{"formula": "CuScMg", "sg": "Cmcm", "xc": "MACE-MPA-0 (machine-learned potential)", "isotropic shear modulus μ (Hill approximation) [GPa]": 26.15, "E_Hill [GPa]": 69.22, "ν_VRH": 0.324, "longitudinal sound velocity v_l (polycrystalline) [km s⁻¹]": 5.049, "v_t (polycrystal) [km s⁻¹]": 2.579, "Debye temperature derived from elastic moduli [K]": 324.1}
{"formula": "ordered AlP0.4As0.4Sb0.2", "sg": "R3m", "xc": "r2SCAN+SOC", "mean atomic volume [Å³/atom]": 23.1}
{"formula": "Cu3Ba", "sg": "R-3m", "xc": "HSEsol", "mean atomic volume [Å³/atom]": 21.3}
{"formula": "HfIr3", "sg": "Pm-3m", "observed": "volume = 15.23 Å³/atom (diffraction)", "xc": "PET-OMat-S (machine-learned potential)", "mean atomic volume [Å³/atom]": 15.6}